Simulation summary

A15 V3Au (space group Pm-3n)
functional: DFT-r2SCAN
volume: 14 Å³ per atom
experimental value: V3Au (Pm-3m): volume 15.57 Å³/atom (diffraction)

cubic RuRhP (space group F-43m, cubic)
functional: DFT-r2SCAN
bulk modulus: 253 GPa

monoclinic PtNiAl2 (space group Cm, monoclinic)
functional: DFT-r2SCAN
lattice constant a: 8.825 Å
lattice constant b: 3.118 Å
lattice constant c: 4.096 Å
density: 9.543 g/cm³
mean distance to the nearest neighbour: 2.515 Å
β of the conventional cell: 108.1 °

hexagonal MoPt5 (space group P-62m, hexagonal)
functional: DFT-r2SCAN
density: 19.44 g/cm³
mean distance to the nearest neighbour: 2.756 Å
lattice constant a: 4.809 Å
lattice constant c: 4.570 Å
mean distance from the Pt site to its 12 nearest neighbours: 2.785 Å

tetragonal Ba3BN3 (space group P4/mmm, tetragonal)
functional: DFT-PBEsol
volume: 20 Å³ per atom

LiMgCuSn (space group F-43m)
functional: DFT (LDA)
remark: without LO-TO splitting
highest zone-center phonon frequency: 359 cm⁻¹

monoclinic Sr5CaAg4Li2 (space group C2/m, monoclinic)
functional: DFT-PBEsol
elastic Debye temperature: 180.1 K

rhombohedral Zn2Pb3S3Se2 (space group R-3m, rhombohedral)
functional: DFT-HSE06
mean electron effective mass: 0.21 electron masses

orthorhombic Au2GaAlO4 (space group Pmma, orthorhombic)
functional: BLYP+D3
volume: 12 Å³ per atom

monoclinic CsRb2Ir3S6 (space group Cm, monoclinic)
functional: DFT-PBEsol
remark: doubtful
mean electron effective mass: 0.44 electron masses

rhombohedral ordered GaP0.6Sb0.4 (space group R3m, rhombohedral)
functional: DFT-PBEsol
volume: 23 Å³ per atom

ZrNbRu (space group I4mm)
functional: PET-MAD-S 1.6 (machine-learned potential)
elastic constant C44: 89.80 GPa
Poisson's ratio (Hill average): 0.262
longitudinal speed of sound in a polycrystal: 5.334 km/s
transverse speed of sound in a polycrystal: 3.028 km/s
elastic Debye temperature: 383.3 K

hexagonal ScMg3 (space group P6_3/mmc, hexagonal)
functional: DFT-HSE06
density of states within about 0.2 eV of the Fermi level: 0.766 states/eV per atom

chalcopyrite zinc germanium arsenide
functional: DFT (LDA)
remark: doubtful: the gap is so narrow that the bands may be crossed or inverted
computed band gap: 0.1 eV
experimental value: band gap 1.15 eV

monoclinic YScIn2N4 (space group P2/m, monoclinic), (001)-plane biaxial strain: +2.4%, cell clamped out of plane
functional: DFT-r2SCAN
energy relative to the unstrained cell: 19.32 meV/atom
mean in-plane stress, positive in tension: 9.879 GPa

rhombohedral In2PbBr6 (space group R3, rhombohedral)
functional: DFT-HSE06
remark: doubtful: it includes the strain energy of another functional's geometry
formation energy: -1.0 eV per atom

monoclinic TaNbV3 (space group Cm, monoclinic), pressure: 12 GPa
functional: DFT-r2SCAN
lattice constant a: 9.696 Å
lattice constant b: 3.063 Å
lattice constant c: 6.723 Å
density: 9.839 g/cm³
mean distance to the nearest neighbour: 2.565 Å
shortest distance from Nb to its first shell of neighbours: 2.605 Å

tetragonal CoAg5 (space group P4/mmm, tetragonal)
functional: EAM (force field)
volume: 16 Å³ per atom

tetragonal Ba2WMoO8 (space group I-4, tetragonal)
functional: mBJ
remark: doubtful
mean electron effective mass: 5.41 electron masses

tetragonal ordered Hf0.5Zr1.5Au (space group P4mm, tetragonal)
functional: DFT-PBEsol
elastic constant C33: 168.1 GPa
elastic constant C44: 73.13 GPa
Drude plasma energy (mean over directions): 3.641 eV
Drude plasma energy (in the basal plane): 3.659 eV
Drude plasma energy (along c): 3.604 eV
resistivity times mean free path, ρλ (mean over directions): 19.74 10⁻¹⁶ Ω m²

D022 titanium trialuminide
functional: DFT (LDA)
lowest optical phonon at the zone centre (negative if imaginary): 202.8 cm⁻¹

tetragonal ordered MgS0.2Te0.8 (space group I-4m2, tetragonal)
functional: PET-OMAD-S (machine-learned potential)
formation energy: -0.9 eV per atom

hexagonal HfTiNS (space group P6_3mc, hexagonal)
functional: HSEsol+SOC
volume: 13 Å³ per atom

orthorhombic Ta3Pb (space group Cmcm, orthorhombic)
functional: PET-OMat-S (machine-learned potential)
remark: without LO-TO splitting
highest zone-center phonon frequency: 174 cm⁻¹